PBE0@PBE predicts that SnGeO₂ (P4/nmm, No. 129) has a computed band gap Eg of 1.56 eV.

PET-OMAD-S (machine-learned potential) predicts that Ta₂P₃ (Pnma, No. 62) (remark: without LO-TO splitting) has a highest-frequency Γ mode without LO–TO splitting of 413 cm⁻¹.

r²SCAN gives LaScTa₂O₈ (Cm, No. 8) a computed band gap Eg of 3.89 eV.

SevenNet-l3i5 (machine-learned potential) gives Ti4CoNiCu2 (P4mm) (+2.4% biaxial strain in the (110) plane) an atomic volume of 14.4 Å3/atom.

LDA predicts that In₂NP (P-6m2, No. 187) has a ΔEf of 0.64 eV atom⁻¹.

PBEsol gives Y₆InGaC₂ (Fm-3m, No. 225) a density of 5.446 g cm⁻³, an average nearest-neighbor distance ⟨dNN⟩ of 2.618 Å, an a-axis length of 9.672 Å and a mean distance between the indium site and the 12 closest atoms of 3.420 Å.

PBEsol gives an ultrathin sheet of chromium germanium telluride (constrained to the CrSiTe₃ lattice) a total magnetic moment per atom of 0.60 Bohr magnetons per atom.

HSE06 predicts that Ca₂ScVO₆ (I4/m, No. 87) ((001) biaxial strain, ε = -2%) has a computed band gap Eg of 2.94 eV.

PBE predicts that PtNi₄Si₁₀ (Immm, No. 71) has a ΔEf of -0.36 eV atom⁻¹.

Tersoff (force field) gives Ge₃Si (P-3m1, No. 164) (under uniaxial strain of +0.8% in the [0001] direction) an atomic volume of 22.1 Å3/atom.

PBE0@PBE gives rubidium hydride (Fm-3m, No. 225) (constrained to the CsH lattice) a computed smallest valence-to-conduction band gap at the same k-point of 4.581 eV. In experiments on unstrained RbH (Fm-3m), the band gap is 4.91 eV (powder, optical transmission).

PBEsol predicts that Sn₂TiSiO₈ (I-4m2, No. 119) has an atomic volume of 11.4 Å3/atom.

r2SCAN+D3(BJ) gives LiAuSb (P-43m) an average DOS within approximately ±0.4 eV of the Fermi level of 0.414 states/eV per atom and an energy relative to the F-43m ordering of 98.61 meV/atom.

PBE gives Li8GeO6 (R-3) a computed band gap Eg of 4.30 eV.

PET-OMat-S (machine-learned potential) predicts that Pt₃NiSi₄ (Pm, No. 6) ((010) biaxial strain, ε = -2%) has an atomic volume of 14.3 Å3/atom.

PBEsol gives MgZnSi₂N₄ (Pc, No. 7) (under uniaxial strain of +2.4% in the [010] direction) an atomic volume of 10.6 Å3/atom.

WC gives BaAu₂Se₂ (I4/mmm, No. 139) (remark: without LO-TO splitting) a highest-frequency Γ mode without LO–TO splitting of 158 cm⁻¹.

GW (G0W0 from PBE) gives A-type Y2O3 (P-3m1) a computed smallest valence-to-conduction band gap at the same k-point of 5.789 eV. Experiment gives Y2O3 (cubic, Ia-3) a band gap of 5.6 eV.

PBEsol predicts that Ta₅NbN₆ (R3, No. 146) (at p = 6 GPa) has a volume strain εV of -2.274 %.

PBEsol predicts that NiFe₂ (P-3m1, No. 164) has a ΔEf of 0.06 eV atom⁻¹.

MACE-MPA-0 (machine-learned potential) gives Fe₃Co₂Ni (Cmmm, No. 65) (under uniaxial strain of -1% in the [010] direction) (remark: doubtful: it relaxed to a cell whose proportions differ from the given one's by over 8%) an atomic volume of 11.6 Å3/atom.

PBE gives AlZr (P-6m2, No. 187) a density of 4.882 g cm⁻³, an average nearest-neighbor distance ⟨dNN⟩ of 3.035 Å, an a-axis length of 3.069 Å, a unit-cell edge length c of 4.928 Å and a mean distance between the aluminum site and the 12 closest atoms of 3.052 Å. As measured, AlZr (Cmcm) has a density of 5.02 g/cm³ (X-ray density, Guinier X-ray diffraction).

PBEsol gives an ultrathin sheet of VGe₂As (both in-plane lattice constants changed by +1%) an average DOS within approximately ±0.2 eV of the Fermi level of 0.425 states/eV per atom, an energy relative to the unstrained structure of 0.945 meV/atom and an average in-plane stress (tensile positive) of 0.581 N/m.

rev-vdW-DF2 gives MoReS4 (P-6m2) (at 3 GPa) a volume strain εV of -5.422 %.